Calculated properties

Within HSE06, paramontroseite VO2 (uniaxial strain ε = -1% along [001]) (remark: doubtful) is found to have a calculated band gap of 0.86 eV. In experiments on unstrained VO2 (P21/c), the band gap is 0.7 eV (300 K).
Within r2SCAN-L, UAu2Ge2 (I4/mmm) (remark: not the ground state) is found to have a density of states within about 0.2 eV of the Fermi level of 0.472 states/eV per atom, a spin polarisation near the Fermi level of 46.19 % and a largest spin moment on one atom of 2.669 μB.
Within HSE06, CaMg5ZnCu (C2/m) (remark: doubtful: it includes the strain energy of another functional's geometry) is found to have an energy of formation of -0.07 eV per atom.
Within r²SCAN, beta-BBO (BaB2O4) (uniaxial strain ε = -2% along [0001]) is found to have a volume of 13.6 Å³ per atom. Experimentally, unstrained BaB2O4 (R3c) has a volume of 13.75 Å³/atom (98 K, diffraction).
Within HSE06, Ag3PSe4 (Pmn21) (remark: doubtful: this method may have relaxed the cell to another structure than the given one) is found to have a volume of 25.2 Å³ per atom.
Within TASK, PbB2Te4 (I422) (remark: doubtful) is found to have a mean electron mass of 0.43 electron masses.
Within MACE-MPA-0 (machine-learned potential), MgCd (P4/mmm) is found to have a bulk modulus of 37 GPa.
Cr3Fe2Pt (P3m1) was studied in MACE-MPA-0 (machine-learned potential), where its lowest optical phonon at the zone centre (negative if imaginary) equals -78.40 cm⁻¹.
Ta5W4Mo (P4/mmm) (uniaxial strain ε = -3% along [110]) was studied in r²SCAN, where its volume equals 16.6 Å³ per atom.
Within r²SCAN, ZnGa2S2TeSe (P1) (+0.8% uniaxial strain along [001]) is found to have an onset of strong absorption (10 per μm) of 2.787 eV, a reflectance at 589 nm of 25.25 %, a refractive index at 589 nm of 3.020, an extinction coefficient at 589 nm of 0.036, a refractive index at 193 nm of 2.187 and an extinction coefficient at 193 nm of 2.149.
C7H8O2Te (P-1) (at a pressure of 2 GPa) was studied in HISS+SOC, where its calculated smallest direct gap equals 2.792 eV.
Within SCAN, Sc2FeCo (P4/mmm) is found to have a density of states within about 0.2 eV of the Fermi level of 1.010 states/eV per atom, a mean Fermi velocity of 3.300 10⁵ m/s, a spin polarisation near the Fermi level of -54.27 % and a largest spin moment on one atom of 2.021 μB.